Crystal, Symmetry, Case, Method, Result, measured
scandium indium nitride (Sc₆InN₇), "R3̄m, no. 166", "biaxial ε∥ = +4.5%, (0001) plane", DFT (PBEsol), "strain energy per atom 62.03 meV atom⁻¹; average in-plane normal stress (+ tensile, − compressive) 18.24 GPa", -
ordered Nb₀.₅Ta₀.₅W, "P4/mmm, no. 123", -, DFT (PBEsol), bulk modulus 259 GPa, -
titanium vanadium germanide (TiVGe₄), "F222, no. 22", +1.6% axial strain in the [100] direction, DFT (PBE), electronic DOS in a window of about ±0.2 eV centered on the Fermi energy 0.467 states/eV per atom; strain energy per atom 2.046 meV atom⁻¹; uniaxial stress (tension positive) 2.717 GPa, -
Mg2PdZn, P4/mmm, -, DFT (PBEsol), elastic stiffness coefficient c33 90.81 GPa; elastic stiffness coefficient c44 63.36 GPa, -
Zn4S3Te, Cm, "-3% biaxial strain in the (001) plane, other dimensions held", DFT (r2SCAN), average nearest-neighbor distance 2.329 Å; minimum first-shell distance around Zn 2.279 Å; longest Zn–neighbour distance in the first coordination sphere 2.531 Å, -
W3MoGe3Si5, Cm, +1.6% uniaxial strain along [001], DFT (PBE), lattice parameter a 7.999 Å; b-axis lattice constant 4.619 Å; lattice parameter c 9.411 Å; crystal density 9.607 g/cm3; average nearest-neighbor distance 2.630 Å; minimum first-shell distance around W 2.628 Å, -
intermetallic Tb₃Co₉Ga₄, "Pm3̄m, no. 221", -, DFT (PBE), heat of formation -0.2 eV per atom, -
SiO2, C2/c, +1.6% biaxial strain in the (010) plane, hybrid DFT (HSE06), computed lowest direct bandgap 7.219 eV, "unstrained SiO2 (P42/mnm): optical gap 8.75 eV (single crystal, 290 K, optical absorption threshold)"
TaNb3P4, Pmm2, -, PET-OMAD-S (machine-learned potential), average volume per atom 16 Å^3/atom, -
24R-ZnS, R3m, +3% biaxial strain in the (11-20) plane, DFT (PBE), lattice parameter c 77.78 Å; crystal density 3.856 g/cm3; average nearest-neighbor distance 2.377 Å; minimum first-shell distance around S 2.376 Å; longest S–neighbour distance in the first coordination sphere 2.411 Å; relative change in the (112̄0) interplanar spacing -2.044 %, "unstrained ZnS (21R, R3m): a = 3.82, c = 65.52 Å; unstrained ZnS (wurtzite, P63mc): density 4.0859 g/cm³ (298 K, X-ray diffraction)"
rock-salt VN, Fm-3m, -, DFT (r2SCAN), electronic DOS in a window of about ±0.2 eV centered on the Fermi energy 0.817 states/eV per atom; mean Fermi speed 4.337 10⁵ m/s, -
gallium aluminum arsenide (Ga₂AlAs₃), "P3m1, no. 156", -, PBE0@PBE, computed lowest direct bandgap 2.201 eV, -
lead cadmium sulfide (PbCdS₂), "Cm, no. 8", -, r2SCAN+rVV10, directionally averaged hole effective mass (harmonic mean) 1.018 m₀, -
ScH2F, P4/mmm, -, DFT (r2SCAN), heat of formation -1.6 eV per atom, -
intermetallic Ta₂NbMoCo₈, "P3m1, no. 156", -, PET-OMat-S (machine-learned potential), average volume per atom 12 Å^3/atom, -
Sn2SiGeO8, Pmmm, -0.5% uniaxial strain along [100], DFT (r2SCAN), directionally averaged hole effective mass (harmonic mean) 1.746 m₀; strain energy per atom 0.355 meV atom⁻¹; uniaxial stress (tension positive) -1.925 GPa, -